First-principles data

Task: estimate the r²SCAN result for B-tantalum pentoxide.
Answer: average volume per atom 12.0 A^3/atom
In the lab, Ta2O5 (Pmmm) shows a volume of 12.73 Å³/atom (diffraction).

Task: estimate the r2SCAN+U result for Cu2 Fe2 O13 Sr2 Y4 (#15).
Answer: average volume per atom 12.8 A^3/atom

Task: estimate the r2SCAN+rVV10 result for Cd1 I1 In1 Se1 (#160).
Answer: average volume per atom 33.8 A^3/atom

Q: What does r2SCAN+rVV10 give for Ge1 Sb1 Se1 (#52)?
A: The average volume per atom is 29.7 A^3/atom.

Q: What does r²SCAN give for B4 Ho1 Ru2 Y1 (#31)?
A: The average volume per atom is 12.3 A^3/atom.

Task: estimate the HSE06+D3 result for Bi1 Cu1 Te2 (#62).
Answer: average volume per atom 28.3 A^3/atom

Q: What does r²SCAN give for Zr6N5 (R-3m)?
A: The average volume per atom is 13.2 A^3/atom.

Q: What does r²SCAN give for H2 N6 Zr7 (#166)?
A: The average volume per atom is 11.5 A^3/atom.

Task: estimate the r²SCAN result for Li4 Nb1 O12 Ta3 (#146).
Answer: average volume per atom 10.5 A^3/atom

Task: estimate the r2SCAN+D4 result for Ge1 Sc2 Se4 (#166).
Answer: average volume per atom 23.8 A^3/atom

Q: What does r²SCAN give for wurtzite-derived Zn₂PN₃?
A: The average volume per atom is 10.4 A^3/atom.

Q: What does r2SCAN+rVV10 give for Ge2 Sn1 Te3 (#8)?
A: The average volume per atom is 28.7 A^3/atom.

Q: What does r²SCAN give for Ca2 Mo2 O12 Rb3 V1 (#15)?
A: The average volume per atom is 17.6 A^3/atom.

Task: estimate the HSE result for Ruddlesden–Popper Ba₃Zr₂O₇.
Answer: average volume per atom 15.9 A^3/atom

Q: What does r2SCAN+U give for CsW6Sb2O24(NO2) (R3)?
A: The average volume per atom is 15.2 A^3/atom.

Q: What does r2SCAN+U give for Gd1 Mo1 O6 Ti1 (#11)?
A: The average volume per atom is 11.8 A^3/atom.

Q: What does r²SCAN give for Cr1 F1 K1 O4 Zn1 (#2)?
A: The average volume per atom is 13.3 A^3/atom.

Q: What does r2SCAN+rVV10 give for Cr3 Fe1 O12 Tb4 (#2)?
A: The average volume per atom is 11.0 A^3/atom.

Q: What does r²SCAN give for elpasolite Cs₂NaLaF₆ (#225)?
A: The average volume per atom is 19.8 A^3/atom.

Q: What does r2SCAN+rVV10 give for Ca1 Te3 Tl4 (#140)?
A: The average volume per atom is 31.9 A^3/atom.

Task: estimate the r2SCAN+rVV10 result for TiTaS4 (P2/m).
Answer: average volume per atom 19.4 A^3/atom

Task: estimate the r²SCAN result for Al1 Fe2 Ga5 (#4).
Answer: average volume per atom 15.5 A^3/atom

Q: What does r²SCAN give for C3 Mo2 Ti2 (#166)?
A: The average volume per atom is 11.1 A^3/atom.

Q: What does HSE give for Ag1 B2 La1 Na2 O6 (#14)?
A: The average volume per atom is 13.1 A^3/atom.

Q: What does r²SCAN give for nickelphosphide (trinickel phosphide)?
A: The average volume per atom is 10.6 A^3/atom.
As measured, it has a volume of 10.98 Å³/atom (diffraction).

Task: estimate the vdW-DF3-opt2 result for Ge2 Se3 (#166).
Answer: average volume per atom 22.1 A^3/atom

Q: What does r²SCAN give for Se1 Ta2 (#123)?
A: The average volume per atom is 19.7 A^3/atom.
In the lab, Se1 Ta2 (P4/nmm) shows a volume of 18.67 Å³/atom (diffraction).

Q: What does r²SCAN give for H1 Ni3 P1 (#167)?
A: The average volume per atom is 9.1 A^3/atom.

Q: What does r²SCAN give for F3 Mg1 O3 Sn1 V1 (#31)?
A: The average volume per atom is 11.4 A^3/atom.

Task: estimate the r2SCAN+U result for Cu3 O6 Y1 (#15).
Answer: average volume per atom 12.9 A^3/atom

Q: What does r2SCAN+U give for Fe2Cr2As2O9 (Pbam)?
A: The average volume per atom is 12.4 A^3/atom.

Task: estimate the r²SCAN result for B8 Mo1 W1 (#187).
Answer: average volume per atom 8.2 A^3/atom